Computed values

trigonal Ge2As2Te5 (P-3m1, #164), biaxial ε∥ = +1.2%, (0001) plane | LDA | lowest zone-center optical phonon frequency (negative if imaginary): -65.38 cm⁻¹
hexagonal cadmium monosulfide | r2SCAN | lowest zone-center optical phonon frequency (negative if imaginary): 42.72 cm⁻¹
trigonal HgZn5S3Se3 (P3m1, #156) | Stillinger-Weber (force field) | lowest zone-center optical phonon frequency (negative if imaginary): 36.63 cm⁻¹
triclinic Sn3Si2GeSe12 (P1, #1) | SevenNet-0 (machine-learned potential) | lowest zone-center optical phonon frequency (negative if imaginary): 19.37 cm⁻¹
tetragonal Zr2Cd (I4/mmm, #139) | MACE-MPA-0 (machine-learned potential) | lowest zone-center optical phonon frequency (negative if imaginary): 95.93 cm⁻¹
galena (PbS) (Fm-3m), +2.4% uniaxial strain along [001], other dimensions held | revPBE (remark: doubtful: the differences between the cells may be largely numerical noise or rounding) | lowest zone-center optical phonon frequency (negative if imaginary): -36.40 cm⁻¹
monoclinic PtGe4Se2Te3 (Cm, #8) | PET-MAD-S 1.6 (machine-learned potential) | lowest zone-center optical phonon frequency (negative if imaginary): 37.62 cm⁻¹
cubic LiCrRu2 (Fm-3m, #225) | PBEsol | lowest zone-center optical phonon frequency (negative if imaginary): 114.2 cm⁻¹
rhombohedral LiNbS3 (R3c, #161) | PBE | lowest zone-center optical phonon frequency (negative if imaginary): 75.73 cm⁻¹
InGaSb2 (P3m1), -3% biaxial strain in the (10-10) plane, other dimensions held | LDA | lowest zone-center optical phonon frequency (negative if imaginary): 15.92 cm⁻¹
wurtzite ZnS (P63mc), -2.4% biaxial strain in the (0001) plane | PBE | lowest zone-center optical phonon frequency (negative if imaginary): 70.29 cm⁻¹ | relative permittivity εr (electronic contribution, averaged over directions): 5.862; vs measured: unstrained ZnS (F-43m): electronic permittivity = 5.13
tetragonal SnH (P4_2/mmc, #131) | PBEsol | lowest zone-center optical phonon frequency (negative if imaginary): -415.3 cm⁻¹
Mo2SeS3, 2D sheet, in-plane strain: -0.8%, biaxial | LDA | lowest zone-center optical phonon frequency (negative if imaginary): 143.1 cm⁻¹
orthorhombic In3AlPSb3 (Pmm2, #25) | PET-OMAD-S (machine-learned potential) | lowest zone-center optical phonon frequency (negative if imaginary): 37.25 cm⁻¹
In4AlN5 (I4/mmm) | revPBE | lowest zone-center optical phonon frequency (negative if imaginary): -255.0 cm⁻¹
CsKMnH6 (F-43m) | PBEsol (remark: doubtful) | lowest zone-center optical phonon frequency (negative if imaginary): -82.62 cm⁻¹
LuTaO4 (P2/c) | CHGNet 0.3.0 (machine-learned potential) | lowest zone-center optical phonon frequency (negative if imaginary): 76.73 cm⁻¹
trigonal LaYAl2O6 (P-3m1, #164) | MACE-MPA-0 (machine-learned potential) | lowest zone-center optical phonon frequency (negative if imaginary): 98.60 cm⁻¹
breithauptite (NiSb) (P63/mmc), -1% biaxial strain in the (0001) plane | PBEsol | lowest zone-center optical phonon frequency (negative if imaginary): 141.6 cm⁻¹
tetragonal WMoO6 (P4cc, #103), (001) biaxial strain, ε∥ = -2.4%, ε⊥ = 0 | PBEsol | lowest zone-center optical phonon frequency (negative if imaginary): -95.96 cm⁻¹
Ni4SiV3 (Pm) | PET-OMat-S (machine-learned potential) | lowest zone-center optical phonon frequency (negative if imaginary): 102.8 cm⁻¹
trigonal W2S3Se (P-3m1, #164), biaxial ε∥ = -1.2%, (0001) plane | GFN1-xTB (tight binding) | lowest zone-center optical phonon frequency (negative if imaginary): 15.94 cm⁻¹
monoclinic Sc2InGaS6 (Cm, #8) | LDA | lowest zone-center optical phonon frequency (negative if imaginary): 61.51 cm⁻¹
monoclinic Al6P5As (Pm, #6) | PET-OMAD-S (machine-learned potential) | lowest zone-center optical phonon frequency (negative if imaginary): 74.37 cm⁻¹
tetragonal YSc2InAs4 (I4/mmm, #139) | PBEsol | lowest zone-center optical phonon frequency (negative if imaginary): -29.66 cm⁻¹
tetragonal ZrWO5 (I4mm, #107) | PET-OMat-S (machine-learned potential) | lowest zone-center optical phonon frequency (negative if imaginary): -167.2 cm⁻¹
SnCO4 (I-4), +1.2% biaxial strain in the (001) plane | PBE | lowest zone-center optical phonon frequency (negative if imaginary): 151.0 cm⁻¹ | relative permittivity εr (electronic contribution, averaged over directions): 3.450 | isotropically averaged refractive index n(λ → ∞): 1.857 | double refraction (ne − no): -0.005
InTe (Fm-3m), +0.5% biaxial strain in the (001) plane | LDA | lowest zone-center optical phonon frequency (negative if imaginary): 87.21 cm⁻¹
orthorhombic In3GaS4 (Cmmm, #65) | PET-MAD-S 1.6 (machine-learned potential) | lowest zone-center optical phonon frequency (negative if imaginary): -145.5 cm⁻¹
hexagonal YAg2 (P6/mmm, #191), cell parameters taken from YGa2 | r2SCAN | lowest zone-center optical phonon frequency (negative if imaginary): -99.86 cm⁻¹
AlSb (Pmmn), +1.6% biaxial strain in the (100) plane | SevenNet-0 (machine-learned potential) (remark: doubtful) | lowest zone-center optical phonon frequency (negative if imaginary): 58.84 cm⁻¹
tetragonal hafnium titanate (I-4m2, #119) | PBE+U | lowest zone-center optical phonon frequency (negative if imaginary): -100.4 cm⁻¹